First-principles data

[PBEsol] cubic AgCu2Sn [F-43m, No. 216], at a pressure of 4 GPa: a-axis length = 6.221 Å, D_calc = 9.756 g/cm^3, mean nearest-neighbour distance = 2.694 Å, shortest Sn–neighbor distance in the first coordination shell = 2.694 Å, longest center-to-vertex distance in the Sn coordination polyhedron = 2.694 Å, (V − V_0)/V_0 = -3.126 %
[r2SCAN] hexagonal tin monocarbide (SnC) [P63mc, No. 186], +2% biaxial strain parallel to (0001): a-axis length = 3.640 Å, unit cell dimension c = 11.59 Å, D_calc = 6.528 g/cm^3, mean nearest-neighbour distance = 2.196 Å, shortest Sn–neighbor distance in the first coordination shell = 2.193 Å, longest center-to-vertex distance in the Sn coordination polyhedron = 2.217 Å
[PBE] tetragonal Ca2ZrTiO6 [P4/mmm, No. 123], at a pressure of 3 GPa: a-axis length = 4.011 Å, unit cell dimension c = 7.954 Å, D_calc = 4.091 g/cm^3, mean nearest-neighbour distance = 2.115 Å, shortest Ti–neighbor distance in the first coordination shell = 1.893 Å, longest center-to-vertex distance in the Ti coordination polyhedron = 2.005 Å
[PBE] CoNiGeSi [P21], -1.5% biaxial strain in the (100) plane: a-axis length = 4.640 Å, unit-cell edge length b = 4.520 Å, unit cell dimension c = 4.516 Å, D_calc = 7.658 g/cm^3, mean nearest-neighbour distance = 2.351 Å, shortest Ge–neighbor distance in the first coordination shell = 2.405 Å
[LDA] Sr2CuO4 [I4/mmm], +3% uniaxial strain along [001]: a-axis length = 3.766 Å, unit cell dimension c = 12.43 Å, D_calc = 5.702 g/cm^3, mean nearest-neighbour distance = 2.083 Å, shortest Cu–neighbor distance in the first coordination shell = 1.883 Å, longest center-to-vertex distance in the Cu coordination polyhedron = 1.937 Å [experiment: unstrained Sr2CuO4 (I4/mmm): a = 3.795, c = 12.507 Å (oxygen content 4-δ)]
[PBEsol] LiCaSb [P4/nmm], +1% biaxial strain in the (001) plane: a-axis length = 4.525 Å, unit cell dimension c = 7.213 Å, D_calc = 3.796 g/cm^3, mean nearest-neighbour distance = 2.937 Å, shortest Li–neighbor distance in the first coordination shell = 2.828 Å, longest center-to-vertex distance in the Li coordination polyhedron = 3.269 Å
[r2SCAN] orthorhombic cobalt sulphate (CoSO4) [Cmcm, No. 63], -2.4% biaxial strain parallel to (100): a-axis length = 5.264 Å, unit-cell edge length b = 7.671 Å, unit cell dimension c = 6.343 Å, D_calc = 4.019 g/cm^3, mean nearest-neighbour distance = 1.557 Å, shortest S–neighbor distance in the first coordination shell = 1.458 Å [experiment: CoSO4 (Cmcm): a = 5.198 Å (298 K, powder X-ray diffraction, on the paper's own axes); unstrained CoSO4 (α, Cmcm): density 3.86 g/cm³ (298 K, crystallographic)]
[PBE] monoclinic InAl5 [P2/m, No. 10], ε_[001] = +1.2%, uniaxial: a-axis length = 5.109 Å, unit-cell edge length b = 2.981 Å, unit cell dimension c = 7.289 Å, D_calc = 3.735 g/cm^3, mean nearest-neighbour distance = 2.870 Å, shortest In–neighbor distance in the first coordination shell = 2.958 Å
[PBEsol] tetragonal HfZrN2F2 [P-4m2, No. 115], ε_[110] = +3%, uniaxial: a-axis length = 3.671 Å, unit cell dimension c = 5.102 Å, D_calc = 8.115 g/cm^3, mean nearest-neighbour distance = 2.227 Å, shortest N–neighbor distance in the first coordination shell = 2.234 Å, longest center-to-vertex distance in the N coordination polyhedron = 2.236 Å
[PBE+U] rhombohedral Gd2Co17C3 [R-3m, No. 166]: a-axis length = 8.569 Å, unit cell dimension c = 12.21 Å
[PBE] tetragonal Sr2TiRuO6 [P4/mbm, No. 127]: a-axis length = 5.550 Å, unit cell dimension c = 7.978 Å, D_calc = 5.678 g/cm^3, mean nearest-neighbour distance = 2.102 Å, shortest Ru–neighbor distance in the first coordination shell = 1.995 Å, longest center-to-vertex distance in the Ru coordination polyhedron = 2.021 Å
[PBEsol] α-diplatinum silicide, +3.6% biaxial strain parallel to (110): a-axis length = 3.964 Å, unit cell dimension c = 6.165 Å, D_calc = 14.36 g/cm^3, mean nearest-neighbour distance = 2.511 Å, shortest Pt–neighbor distance in the first coordination shell = 2.511 Å, longest center-to-vertex distance in the Pt coordination polyhedron = 3.083 Å [experiment: unstrained Pt2Si (I4/mmm): density 16.268 g/cm³ (X-ray); unstrained Pt2Si (I4/mmm): a = 3.948, c = 5.963 Å (diffraction)]
[PBE] orthorhombic Ru2NiAl3 [Pmmm, No. 47], ε_[100] = +0.75%, uniaxial: a-axis length = 3.056 Å, unit-cell edge length b = 4.141 Å, unit cell dimension c = 12.46 Å, D_calc = 7.199 g/cm^3, mean nearest-neighbour distance = 2.543 Å, shortest Ru–neighbor distance in the first coordination shell = 2.507 Å
[PBE] In2PSb [R3m], -1.2% uniaxial strain along [1-100]: a-axis length = 4.415 Å, unit cell dimension c = 21.96 Å, D_calc = 5.098 g/cm^3, mean nearest-neighbour distance = 2.652 Å, shortest Sb–neighbor distance in the first coordination shell = 2.789 Å, longest center-to-vertex distance in the Sb coordination polyhedron = 2.865 Å
[PBEsol] Ge2SiN4 [P21/m], -2% uniaxial strain along [100]: a-axis length = 7.755 Å, unit-cell edge length b = 3.044 Å, unit cell dimension c = 7.959 Å, D_calc = 4.625 g/cm^3, mean nearest-neighbour distance = 1.782 Å, shortest Si–neighbor distance in the first coordination shell = 1.732 Å
[PBE] monoclinic BaSb2 [P21/m, No. 11]: a-axis length = 5.236 Å, unit-cell edge length b = 4.448 Å, unit cell dimension c = 9.487 Å, D_calc = 5.838 g/cm^3, mean nearest-neighbour distance = 3.143 Å, β angle of the conventional unit cell = 101.3 deg
[PBE] Mo2SeTe3, sheet, -0.5% uniaxial strain along a shortest lattice vector: a-axis length = 3.469 Å, unit-cell edge length b = 6.041 Å, mean nearest-neighbour distance = 2.637 Å, thickness excluding van der Waals radii = 3.692 Å, shortest Te–neighbor distance in the first coordination shell = 2.717 Å, longest center-to-vertex distance in the Te coordination polyhedron = 2.737 Å
[PBEsol] orthorhombic tridymite (silicon dioxide) [C2221, No. 20]: a-axis length = 5.003 Å, unit-cell edge length b = 8.868 Å, unit cell dimension c = 8.325 Å, D_calc = 2.161 g/cm^3, mean nearest-neighbour distance = 1.615 Å [experiment: a = 5.034, b = 8.755, c = 8.212 Å (diffraction, on the paper's own axes), density 2.26 g/cm³ (α-tridymite, natural mineral)]
[PBEsol] rhombohedral Mn3PtN [R-3m, No. 166], +2% biaxial strain parallel to (10-10): a-axis length = 5.299 Å, unit cell dimension c = 6.686 Å, D_calc = 11.18 g/cm^3, mean nearest-neighbour distance = 2.048 Å, shortest Pt–neighbor distance in the first coordination shell = 2.650 Å, longest center-to-vertex distance in the Pt coordination polyhedron = 2.750 Å
[PBE] monoclinic ZrGeSi4N8 [Pm, No. 6], -1.2% biaxial strain parallel to (001): a-axis length = 7.827 Å, unit-cell edge length b = 2.993 Å, unit cell dimension c = 7.979 Å, D_calc = 3.890 g/cm^3, mean nearest-neighbour distance = 1.766 Å, shortest N–neighbor distance in the first coordination shell = 1.704 Å
[PBEsol] trigonal YAlN2 [P3m1, No. 156]: a-axis length = 3.447 Å, unit cell dimension c = 10.88 Å, D_calc = 4.269 g/cm^3, mean nearest-neighbour distance = 2.000 Å, shortest Al–neighbor distance in the first coordination shell = 1.870 Å, longest center-to-vertex distance in the Al coordination polyhedron = 2.048 Å
[LDA] monoclinic V2TaNbO8 [C2/m, No. 12]: a-axis length = 9.288 Å, unit-cell edge length b = 5.876 Å, unit cell dimension c = 4.643 Å, D_calc = 6.603 g/cm^3, mean nearest-neighbour distance = 1.955 Å, β angle of the conventional unit cell = 90.76 deg
[PBE] GeSi2N4 [Pm], +1.5% uniaxial strain along [100]: a-axis length = 7.903 Å, unit-cell edge length b = 2.979 Å, unit cell dimension c = 7.807 Å, D_calc = 3.864 g/cm^3, mean nearest-neighbour distance = 1.760 Å, shortest N–neighbor distance in the first coordination shell = 1.734 Å
[PBE+U] orthorhombic RbTlNiO2 [Cccm, No. 66]: a-axis length = 10.02 Å, unit-cell edge length b = 11.39 Å, unit cell dimension c = 6.802 Å
[PBEsol] monoclinic PtPdNi2Ge4 [Pm, No. 6]: a-axis length = 5.518 Å, unit-cell edge length b = 3.566 Å, unit cell dimension c = 5.962 Å, D_calc = 10.04 g/cm^3, mean nearest-neighbour distance = 2.412 Å, β angle of the conventional unit cell = 90.03 deg
[PBE] ZnCdSn2O6 [Cm], -2.25% uniaxial strain along [001]: a-axis length = 11.67 Å, unit-cell edge length b = 3.280 Å, unit cell dimension c = 7.653 Å, D_calc = 6.095 g/cm^3, mean nearest-neighbour distance = 2.052 Å, shortest Cd–neighbor distance in the first coordination shell = 2.135 Å
[LDA] tetragonal Ni6GaSi [P4/mmm, No. 123], ε_[110] = +1%, uniaxial: a-axis length = 3.481 Å, unit cell dimension c = 6.876 Å, D_calc = 8.969 g/cm^3, mean nearest-neighbour distance = 2.420 Å, shortest Ga–neighbor distance in the first coordination shell = 2.449 Å, longest center-to-vertex distance in the Ga coordination polyhedron = 2.483 Å
[PBEsol] monoclinic Ru3RhCo2Al6 [Cm, No. 8], -3.6% biaxial strain parallel to (001): a-axis length = 8.009 Å, unit-cell edge length b = 5.635 Å, unit cell dimension c = 6.683 Å, D_calc = 7.929 g/cm^3, mean nearest-neighbour distance = 2.433 Å, shortest Co–neighbor distance in the first coordination shell = 2.436 Å
[PBEsol] orthorhombic FeCo3PtNi3 [Pmm2, No. 25], ε_[010] = -2.4%, uniaxial: a-axis length = 2.555 Å, unit-cell edge length b = 7.893 Å, unit cell dimension c = 4.402 Å, D_calc = 11.29 g/cm^3, mean nearest-neighbour distance = 2.422 Å, shortest Co–neighbor distance in the first coordination shell = 2.384 Å
[PBEsol] trigonal Ag2PbAsI [P3m1, No. 156], +1.5% biaxial strain parallel to (0001): a-axis length = 4.484 Å, unit cell dimension c = 7.780 Å, D_calc = 7.657 g/cm^3, mean nearest-neighbour distance = 2.722 Å, shortest I–neighbor distance in the first coordination shell = 2.950 Å, longest center-to-vertex distance in the I coordination polyhedron = 3.582 Å
[PBEsol] B2 WMo [Pm-3m]: a-axis length = 3.140 Å, D_calc = 15.01 g/cm^3, mean nearest-neighbour distance = 2.719 Å
[PBEsol] rhombohedral CrNbN2 [R-3m, No. 166], at a pressure of 20 GPa: a-axis length = 2.993 Å, unit cell dimension c = 13.76 Å, D_calc = 8.070 g/cm^3, mean nearest-neighbour distance = 2.044 Å, shortest Cr–neighbor distance in the first coordination shell = 2.013 Å, longest center-to-vertex distance in the Cr coordination polyhedron = 2.013 Å